Calculated properties

## RbNaPdH2 (Cmcm)
HSE06 hybrid DFT results
calculated band gap: 0.55 eV

## La3U2Sb4 (P6_3/mcm)
r²SCAN+rVV10 results
V/N: 30.1 A^3/atom

## Y6Pt13Al4 (Im-3m)
r2SCAN meta-GGA results
crystallographic density D_x: 12.36 g cm⁻³
energy relative to the most stable decomposition products: -32 meV atom⁻¹
cohesion energy: 6.19 eV per atom
N(E_F): 0.27 per eV per atom

## trigonal Te (P3221)
DFT (PBE) results
crystallographic density D_x: 6.04 g cm⁻³
energy relative to the most stable decomposition products: 0 meV atom⁻¹
cohesion energy: 2.42 eV per atom
measured: density 6.25 g/cm³ (hexagonal-rhombohedral), cohesive energy 2 eV per atom

## NiMn(AsO4)F (C2/c)
r²SCAN+U results
magnetic moment: 0.00 μB/atom

## ScMg5Cu3 (C222)
r2SCAN meta-GGA results
formation energy per atom: -0.10 eV per atom

## Cr3VO6 (R-3)
r²SCAN+U results
site magnetic moment (max.): 2.45 μB
μ_0M: 0.00 T
ferromagnetic stabilization energy relative to the lowest competing magnetic order: -34 meV per magnetic atom

## KVMoO6 (P1)
r²SCAN+rVV10 results
G-modulus: 18 GPa
tensile modulus: 45 GPa

## Si2As2Te (Cc)
HSE06 hybrid DFT results
calculated band gap: 1.17 eV

## NiTcO3 (R3c)
r2SCAN meta-GGA results
formation energy per atom: -1.45 eV per atom

## Sr2IrTaO6 (I4/m)
HSE06 hybrid DFT results
calculated band gap: 3.01 eV

## RbMn2AsTe (I4mm)
r²SCAN+rVV10 results
calculated band gap: 1.01 eV

## wurtzite aluminum arsenide (P6_3mc)
r²SCAN+rVV10 results
crystallographic density D_x: 3.72 g cm⁻³
energy relative to the most stable decomposition products: 6 meV atom⁻¹
cohesion energy: 4.00 eV per atom
measured: AlAs (F-43m): cohesive energy 3.78 eV per atom; AlAs (zincblende, F-43m): density 3.76 g/cm³ (calculated from lattice parameter)

## PdICl (P2_1/c)
r²SCAN+rVV10 results
crystallographic density D_x: 5.49 g cm⁻³
energy relative to the most stable decomposition products: 15 meV atom⁻¹
cohesion energy: 2.88 eV per atom

## Pt(CN)2 (Cmmm)
r2SCAN meta-GGA results
crystallographic density D_x: 4.57 g cm⁻³
energy relative to the most stable decomposition products: 252 meV atom⁻¹
cohesion energy: 5.85 eV per atom

## Th3NiPd2 (Cmcm)
r2SCAN meta-GGA results
crystallographic density D_x: 11.34 g cm⁻³
energy relative to the most stable decomposition products: 14 meV atom⁻¹
cohesion energy: 5.74 eV per atom
N(E_F): 0.80 per eV per atom

## Ti6BeGe2 (P-62m)
r2SCAN meta-GGA results
crystallographic density D_x: 5.22 g cm⁻³

## Nb5Rh3O (P6_3/mcm)
r2SCAN meta-GGA results
magnetic moment: 0.00 μB/atom

## Cs3Mg2Cl7 (I4/mmm)
DFT (PBE) results
V/N: 30.3 A^3/atom
measured: volume 27.95 Å³/atom (diffraction)

## calcium peroxide (Pnma)
r2SCAN meta-GGA results
V/N: 12.5 A^3/atom

## Ba2LuPaO6 (Fm-3m)
DFT (PBE) results
magnetic moment: 0.00 μB/atom

## LaMoO4Br (Pc)
r2SCAN meta-GGA results
V/N: 16.7 A^3/atom

## La3Ni (Pnma)
r2SCAN meta-GGA results
magnetic moment: 0.09 μB/atom

## L12 Fe3Ga
r2SCAN meta-GGA results
crystallographic density D_x: 8.16 g cm⁻³
energy relative to the most stable decomposition products: -26 meV atom⁻¹
cohesion energy: 4.33 eV per atom
N(E_F): 0.39 per eV per atom

## claudetite (arsenic trioxide)
r²SCAN+rVV10 results
crystallographic density D_x: 4.29 g cm⁻³
energy relative to the most stable decomposition products: -126 meV atom⁻¹
cohesion energy: 4.23 eV per atom
measured: density 4020 kg/m³, or 4.02 g/cm³ (monoclinic (claudetite II)), cohesive energy 4.1007 eV per atom (claudetite, 0 K)

## UWO6 (R-3)
r2SCAN meta-GGA results
bulk elastic modulus: 34 GPa

## Ra2AcTaO6 (Fm-3m)
HSE06 hybrid DFT results
formation energy per atom: -3.05 eV per atom

## MnTa2O6 (P42/mnm)
r2SCAN meta-GGA results
crystallographic density D_x: 8.05 g cm⁻³
energy relative to the most stable decomposition products: 8 meV atom⁻¹
cohesion energy: 6.91 eV per atom
measured: MnTa2O6 (columbite, Pbcn): density 8.02 g/cm³ (X-ray density)

## Tl2MoO4 (R3)
r²SCANh results
magnetic moment: 0.00 μB/atom

## Gd3SnC (Pm-3m)
r2SCAN meta-GGA results
formation energy per atom: -0.69 eV per atom

## RbVF6 (F-43m)
HSE06 hybrid DFT results
calculated band gap: 5.23 eV

## Ta4Fe3 (P6/mmm)
r2SCAN meta-GGA results
formation energy per atom: -0.07 eV per atom